Simulation summary

Rb2YUSe4 in P2/m was studied in r2SCAN+rVV10, where its magnetic moment equals 0.38 μB/atom.
Within DFT-r2SCAN, Fe3Co5 in I4mm is found to have a magnetic moment of 2.25 μB/atom.
Within DFT-r2SCAN, Ni2FeW in #119 is found to have a magnetic moment of 0.28 μB/atom.
BaTi3B4O12 in #5 was studied in r2SCAN+U, where its magnetic moment equals 0.00 μB/atom.
Within r2SCAN+U, NpCsBr6 in #163 is found to have a magnetic moment of 0.00 μB/atom.
Within DFT-r2SCAN, CsNaRuF6 in P312 is found to have a magnetic moment of 0.22 μB/atom.
Within r2SCAN+rVV10, AmNaRb2Cl6 in #12 is found to have a magnetic moment of 0.00 μB/atom.
Within DFT-r2SCAN, MnNbTi2 in #123 is found to have a magnetic moment of 0.00 μB/atom.
CuRaLiF6 in #149 was studied in DFT-r2SCAN, where its magnetic moment equals 0.00 μB/atom.
Within DFT-r2SCAN, V2ScBaO8 in #164 is found to have a magnetic moment of 0.08 μB/atom.
GaFe6Y12 in #204 was studied in DFT-r2SCAN, where its magnetic moment equals 0.47 μB/atom.
C22H30CoN12O8 in #2 was studied in r2SCAN+rVV10, where its magnetic moment equals 0.04 μB/atom.
Within r2SCAN+U, Cu2La2O5 in #84 is found to have a magnetic moment of 0.00 μB/atom.
La2Co2Si in R-3m was studied in r2SCAN+rVV10, where its magnetic moment equals 0.00 μB/atom.
Y6ScMg5 in Immm was studied in DFT-r2SCAN, where its magnetic moment equals 0.04 μB/atom.
Co4Hf2ScSi4 in #71 was studied in DFT-r2SCAN, where its magnetic moment equals 0.15 μB/atom.
RhNiCaGe2 in #119 was studied in DFT-r2SCAN, where its magnetic moment equals 0.07 μB/atom.
Within DFT-r2SCAN, NiZr2Si in #38 is found to have a magnetic moment of 0.19 μB/atom.
U3PaK4O12 in #229 was studied in r2SCAN+U, where its magnetic moment equals 0.00 μB/atom.
Within DFT-r2SCAN, PdIr3Fe4 in #47 is found to have a magnetic moment of 0.00 μB/atom.
Within r2SCAN+rVV10, PuCuBaTe3 in #63 is found to have a magnetic moment of 0.00 μB/atom.
Hf2CrFe3 in R-3m was studied in DFT-r2SCAN, where its magnetic moment equals 0.00 μB/atom.
Within r2SCAN+U, NiBiBa2O6 in #225 is found to have a magnetic moment of 0.10 μB/atom.
Fe2As2O7·2H2O in #14 was studied in r2SCAN+U, where its magnetic moment equals 0.00 μB/atom.
Co3Cu6Y3Ba6O22 in #10 was studied in r2SCAN+U, where its magnetic moment equals 0.00 μB/atom.
Co2TlCs3F8 in #164 was studied in r2SCAN+U, where its magnetic moment equals 0.00 μB/atom.
Within DFT-r2SCAN, RuBiBa2O6 in #225 is found to have a magnetic moment of 0.00 μB/atom.
Bi2Ti7 in #189 was studied in DFT-r2SCAN, where its magnetic moment equals 0.00 μB/atom.
Within DFT-r2SCAN, cubic SnRhMn2 is found to have a magnetic moment of 0.07 μB/atom. Experiment gives SnRhMn2 (inverse tetragonal Heusler, I-4m2) a saturation moment per atom of 0.4925 μB (1.8 K, SQUID magnetometry).
MgAgCl4 in #14 was studied in r2SCAN+rVV10, where its magnetic moment equals 0.00 μB/atom.
hexagonal CoMnSi was studied in DFT-r2SCAN, where its magnetic moment equals 0.00 μB/atom.
Sr2Pb2Cu2RuO8Cl in P4/mmm was studied in DFT-r2SCAN, where its magnetic moment equals 0.00 μB/atom.